Calculated properties

formula & space group & theory & compression modulus [GPa] & experimental value \\
\hline
monoclinic Li4MoO5 & #9 & r2SCAN+U & 74 & - \\
rhombohedral SbAs3O6 & #161 & r²SCAN & 32 & - \\
tetragonal CaHfNi2BiSb & #115 & r²SCAN & 93 & - \\
Cu3MoO6 & Pa-3 & r²SCAN & 128 & - \\
orthorhombic KPbSb & #62 & r²SCAN & 13 & - \\
InAs2O6 & P-31m & r2SCAN+rVV10 & 163 & - \\
orthorhombic CuNb3O8 & #72 & r²SCAN & 196 & - \\
hexagonal Li2S (dilithium sulfide) & #194 & r2SCAN+D4 & 41 & Li2S (Fm-3m): bulk modulus 41 GPa \\
rhombohedral Ni3Be4Si2 & #160 & PBEsol & 173 & - \\
NbVO5 & P4/n & r2SCAN+U & 42 & - \\
monoclinic BiNbO4 (bismuth orthoniobate) & #13 & r²SCAN & 132 & - \\
hexagonal ScNbB4 & #191 & r²SCAN & 244 & - \\